Relaxed structures from a DFT study of As on O's site in Ga2O3 (R-3c)

They can include metastable forms and reference structures, such as a clean host or a free molecule. Learned potentials proposed many of the starting structures, and made any amorphous part.

A periodic cell (AsGa32O47, charge +6, atomic moments summing to 0.7 μB), relaxed in r2SCAN with forces of up to 0.41 eV/Å left:
80
Lattice="-4.9855 -8.6352 0 -9.971 0 0 -4.9855 -2.8784 -8.9624" pbc="T T T"
Ga -12.498 -4.467 -8.817
Ga -14.908 -8.639 -8.733
Ga -9.991 -8.627 -8.723
Ga -7.455 -4.344 -8.447
O -8.96 -10.171 -8.043
O -16.697 -8.738 -8.037
O -11.703 -8.798 -7.883
O -14.2 -7.068 -7.899
O -11.459 -5.75 -7.881
O -14.047 -10.078 -7.807
O -9.191 -7.141 -7.821
O -6.432 -5.777 -7.844
O -9.21 -4.514 -7.832
O -14.103 -4.403 -7.809
O -6.755 -2.726 -7.841
Ga -17.275 -10.261 -7.109
Ga -12.458 -7.208 -7.094
Ga -7.431 -7.211 -7.086
Ga -5.018 -2.875 -7.124
Ga -9.844 -2.958 -7.013
Ga -14.938 -5.78 -6.457
Ga -9.957 -5.794 -6.454
Ga -12.422 -10.066 -6.448
O -13.223 -5.952 -5.654
O -5.694 -4.178 -5.659
O -13.114 -2.77 -5.665
O -10.642 -10.255 -5.638
O -15.901 -10.053 -5.586
O -8.224 -8.791 -5.628
O -13.156 -8.517 -5.638
O -15.97 -7.232 -5.618
O -10.961 -7.183 -5.646
O -8.213 -5.948 -5.647
O -10.7 -4.137 -5.635
O -8.459 -2.857 -5.608
Ga -10.048 -8.61 -4.858
Ga -12.43 -4.463 -4.874
Ga -14.838 -8.547 -4.839
Ga -7.459 -4.343 -4.827
As -17.437 -10.067 -4.586
Ga -12.435 -7.21 -4.232
Ga -7.499 -7.091 -4.202
Ga -5.08 -2.97 -4.219
Ga -9.834 -2.919 -4.156
O -6.741 -8.777 -3.477
O -3.934 -4.293 -3.47
O -11.684 -2.719 -3.485
O -3.973 -1.48 -3.511
O -11.417 -8.678 -3.402
O -14.2 -7.356 -3.386
O -9.219 -7.393 -3.423
O -11.698 -5.595 -3.419
O -6.699 -5.602 -3.407
O -8.948 -4.37 -3.412
O -6.743 -3.024 -3.397
O -9.246 -1.269 -3.405
Ga -9.956 -5.76 -2.596
Ga -4.992 -5.75 -2.614
Ga -7.462 -1.461 -2.626
Ga -2.479 -1.415 -2.061
Ga -12.494 -4.328 -1.995
Ga -7.472 -4.348 -1.956
Ga -14.866 -8.65 -1.914
Ga -9.999 -8.584 -1.935
O -10.742 -4.407 -1.264
O -13.122 -8.8 -1.167
O -5.767 -7.116 -1.222
O -10.741 -7.047 -1.172
O -8.476 -5.79 -1.161
O -13.527 -5.708 -1.242
O -5.735 -4.46 -1.16
O -8.263 -2.764 -1.201
O -5.921 -1.444 -1.153
O -8.328 -8.75 -1.04
O -3.21 -2.818 -1.048
O -10.88 -1.379 -1.025
Ga -12.524 -7.106 -0.697
Ga -7.46 -7.19 -0.327
Ga -9.975 -2.936 -0.332
Ga -4.985 -2.913 -0.314
